Simulation summary

At the SevenNet-l3i5+D3(BJ) (machine-learned potential) level, ordered Sc0.5In0.5N (P4/mmm) ([110] axis strained uniaxially by -2%) shows an energy relative to the unstrained cell of 4.695 meV/atom and a uniaxial stress, positive in tension of -6.431 GPa.
According to HSE06, MgSiNSb (P3m1) (+2% uniaxial strain along [0001], other dimensions held) has a calculated band gap of 0.69 eV.
At the PBE level, LiBaLaTeO6 (F-43m) (remark: doubtful) shows an energy of formation of -2.28 eV/atom.
At the optB88-vdW+U level, HgZnSSe (R3m) (+3% biaxial strain in the (0001) plane) shows a calculated band gap of 0.21 eV.
At the LDA level, CuPt-ordered GaAs0.5Sb0.5 ([1-100] axis strained uniaxially by -1%) shows a density of states within about 0.2 eV of the Fermi level of 0.021 states/eV per atom, an energy relative to the unstrained cell of 0.744 meV/atom and a uniaxial stress, positive in tension of -0.969 GPa.
At the r²SCAN level, SbAuNAs (R3m) (3 GPa) shows a calculated band gap of 0.00 eV.
At the PBEsol level, WP (P-6m2) shows an elastic Debye temperature of 473.0 K. In the lab, WP (Pnma) shows a Debye temperature of 472 K (single crystal, calorimetric, low-temperature specific heat).
At the PBE level, YGa3Te4 (I422) shows an energy of formation of -0.45 eV/atom.
According to PBEsol, a two-dimensional crystal of TaSnSe4 has a work function of 5.26 eV.
According to LDA, Pt3Se2Te4 (C2/m) (C2/m order with 50% unlike pairs) has a calculated band gap of 0.00 eV.
According to PBEsol, HfZrGe2O8 (I-4) (-1.5% biaxial strain in the (001) plane) has an energy relative to the unstrained cell of 7.433 meV/atom and a mean in-plane stress, positive in tension of -7.462 GPa.
At the MACE-MPA-0 (machine-learned potential) level, B2NP (P3m1) shows a bulk modulus of 187 GPa.
According to PBE+rVV10L, BaSnO3 (Imma) has a volume of 14.4 Å³/atom. As measured, BaSnO3 (Pm-3m) has a volume of 13.87 Å³/atom (diffraction).
At the r²SCAN+rVV10 level, TaVN2 (P3m1) shows a density of states within about 0.2 eV of the Fermi level of 0.439 states/eV per atom.
At the PBEsol level, α-Mg3Sb2 shows a lattice constant a of 4.555 Å, a lattice constant c of 7.182 Å, a density of 4.071 g/cm³, a mean distance to the nearest neighbour of 2.877 Å, a shortest distance from Sb to its first shell of neighbours of 2.825 Å and a longest distance from Sb to its first shell of neighbours of 3.082 Å. When it is measured, a = 4.58, c = 7.24 Å (La2O3 type) and the density is 4.088 g/cm³ (α).
According to PBEsol, Co9Cu5 (P3m1) has a volume of 10.7 Å³/atom.
At the PET-OMAD-S (machine-learned potential) level, Ga3PAs2 (I-4m2) shows a volume of 21.8 Å³/atom.
At the LAK level, CuMnO2 (P-1) shows a largest spin moment on one atom of 3.684 μB. As measured, CuMnO2 (P-1) has an ordered moment of 3.05 μB (triclinic, magnetically ordered, powder, for Mn, earlier neutron diffraction).
According to PBEsol, Cu2ScAlO4 (C2/m) ([010] axis strained uniaxially by -1%) has a mean electron mass of 0.68 m_e.
At the HSE06@PBE level, Ga8SnGeO16 (P-1) shows a calculated smallest direct gap of 3.977 eV.
At the WC level, cubic BaTiO3 (Pm-3m) shows a volume of 12.5 Å³/atom. Measurements on it find a volume of 13.61 Å³/atom (diffraction).
At the LDA level, TiVO4 (P2_1/c) ([100] axis strained uniaxially by -2.4%) shows a net moment of 0.16 μB/atom.
At the PBE level, HfVN2 (Pmmn) (Pmm2-ordered, unlike-pair fraction 50%) shows a volume of 10.2 Å³/atom.
According to PBE, Sm3Ru4Fe4B6 (Fmmm) has a lattice constant a of 5.272 Å, a lattice constant b of 9.745 Å and a lattice constant c of 17.23 Å.